Crystal; Symmetry; System; Method; Remark; Result; experiment
Ba2Cu2CoO2S2; I4/mmm; P = 9 GPa; DFT-LDA; -; "average DOS within approximately ±0.2 eV of the Fermi level 0.376 states/eV per atom; electron spin polarization in an energy window around EF -51.04 %; largest on-site spin moment 1.429 μ_B"; Ba2Cu2CoO2S2 (I4/mmm) at ambient pressure: ordered moment = 4.5 μB (for Co, 5 K, powder neutron diffraction)
Co2TaSi3; P-4m2; -; GGA-PBEsol; without LO-TO splitting; maximum zone-center phonon frequency (no LO-TO splitting) 375 cm⁻¹; -
BaAg2SnS2Se2; C2; +1% (001) biaxial strain; HSE06 hybrid DFT; -; lowest ω_opt(Γ) (< 0 if imaginary) 34.99 cm⁻¹; -
MoRh2Al; P4/mmm; -; PET-OMAD-S (machine-learned potential); -; incompressibility 231 GPa; -
ZrNbF6; Fm-3m; -; SevenNet-l3i5 (machine-learned potential); -; V/N 19.1 A^3/atom; -
InAl2P2Sb; I-4m2; -; BEEF-vdW; -; "vt (polycrystal) 3.045 km s⁻¹; Debye temperature derived from elastic moduli 341.3 K"; -
Ga5P2As3; Cm; P = 6 GPa; GGA-PBEsol; -; V/N 20.2 A^3/atom; -
InGa2AlSb4; I-4; -; evGW@r2SCAN; -; computed Eg 1.22 eV; -